First-principles data

HfSSe, neutral Hf vacancy (next to 4 S and 2 Se) in a sheet, 27-atom host supercell; LDA (remark: doubtful); electron affinity 5.1 eV
In2CTe (space group R3m); PET-OMat-S (machine-learned potential); polycrystalline shear modulus in the Voigt-Reuss-Hill approximation 18.67 GPa; isotropic Young's modulus in the Voigt–Reuss–Hill (VRH) scheme 49.07 GPa; elastic constant C11 97.16 GPa; elastic constant C12 28.29 GPa; elastic constant C13 18.99 GPa; elastic constant C33 74.46 GPa
HfZrTa4Nb6N12 (space group #8); r2SCAN; ΔEf -1.4 eV/atom
orthorhombic PtSi (space group Pnma), (010) surface, 5.4 Å film; PBEsol; vacuum work function 4.9 eV; vs lab value: PtSi (Pnma): work function 4.97 eV
Ta3WMo2 (space group #38), neutral Ta on the Mo site (8-fold site), 24-atom host supercell; r2SCAN; mean outward displacement of first-shell atoms from the defect site 0.032 Å; maximum change in position of a host atom 0.049 Å
keatite (SiO2); PW91; calculated Eg^dir 6.117 eV; vs lab value: SiO2 (P42/mnm): optical gap 8.75 eV (single crystal, 290 K, optical absorption threshold)
ZrS2 (space group #62); HSE06@PBE; calculated E_gap 1.3 eV; vs lab value: ZrS2 (1T octahedral layered, P-3m1): band gap 1.68 eV
ordered MgSe0.25Te0.75 (space group #115), As incorporated on the Se sublattice, site fraction 1/4; r2SCAN; total magnetization of the cell 1 μB; largest local spin magnetic moment μ_spin 0.328 μB
LaRhSb (space group #189); PBEsol; crystallographic density Dx 9.024 g/cm3; average nearest-neighbor distance 2.903 Å; a-axis lattice constant 7.502 Å; c-axis length 4.118 Å; average distance d_avg from Sb to the 12 nearest atoms 3.166 Å
TiMo2WGe8 (space group #6); PW91 (remark: doubtful: it includes the strain energy of another functional's geometry); mixing enthalpy with respect to Pm TiMo3Ge8 and Pm TiW3Ge8 -0.905 meV atom⁻¹
GeSb2Se4 (11-20) (space group #166), 5.8 Å thick film; PBEsol (remark: doubtful); density of states N(E) averaged over approximately EF ± 0.2 eV 0.442 states/eV per atom
YScN2 (space group C2/m), (010) surface, 8.3 Å film; RPBE; electron affinity 2.0 eV
TiTaAl4 (010) (space group #38), 7.9 Å thick film; PET-OMAD-S (machine-learned potential); surface energy per unit area 1.9 J/m2
AuAg2 (10-11) (space group #164), 9.6 Å thick film; revPBE (remark: doubtful: it includes the strain energy of another functional's geometry); surface energy per unit area 0.6 J/m2
rutile-type PdF2 (100), 4.8 Å thick film; vdW-DF-cx; vacuum work function 6.5 eV
Bi2Se3 (space group Pnma), (010) surface, 4.1 Å film; HSE06@PBE; electron affinity 4.3 eV
Co4Pd3, (100) surface slab, ~10 Å thick ({211} of the parent cubic lattice), outermost Pd replaced by Ir; PBEsol; net spin moment 1.2 Bohr magnetons per atom
Ga3P2As (11-20) (space group #156), 7.7 Å thick film; MS2; calculated E_gap 1.3 eV
rock-salt LaAs (001), 6.1 Å thick film; PBEsol; vacuum work function 3.6 eV
Ge4Si3C (010) (space group #8), 3.8 Å thick film; SCAN; electron affinity 4.5 eV
24H-CdI2, freestanding sheet, N = 4 layers; r²SCAN+D3(BJ); cleavage energy Ecl 0.2 J/m2
Fe3Ni2 (110) (space group #12), 11.3 Å thick film; PBEsol; average nearest-neighbor distance 2.387 Å; slab thickness between the outermost nuclei 9.597 Å; shortest interatomic distance 2.360 Å
Cs2ZrI6 (space group Fm-3m), (111) surface, 20.0 Å film; TPSS; electron affinity 3.7 eV
VMoN2 (space group P63/mmc); AM05; density of states N(E) averaged over approximately EF ± 0.2 eV 0.426 states/eV per atom
BeSiP2 (space group #160); PBEsol; V/N 16 Å^3/atom
CoCu (space group P-6m2), (11-20) surface, 7.4 Å film; PBEsol; vacuum work function 4.5 eV
ZrTaSi4 (space group #6); SCAN; density of states N(E) averaged over approximately EF ± 0.4 eV 0.383 states/eV per atom
Y2PtZn (space group #123), neutral Zn vacancy, 32-atom host supercell; PBE; density of states N(E) averaged over approximately EF ± 0.4 eV 0.666 states/eV per atom
Fe4Ni3 (space group #12); PBE; calculated E_gap 0.0 eV
Co3NiCu (space group #44); EAM (force field) (remark: without LO-TO splitting); highest phonon wavenumber at q = 0 (without LO–TO splitting) 299 cm⁻¹
InGaSbP (space group #24); PBEsol; mixing enthalpy with respect to P-4m2 InGaSb2 and P-4m2 InGaP2 25.49 meV atom⁻¹
InAl2PAs2 (space group Imm2), (100) surface, 4.1 Å film; PBE; average nearest-neighbor distance 2.406 Å; slab thickness between the outermost nuclei 3.310 Å; shortest interatomic distance 2.310 Å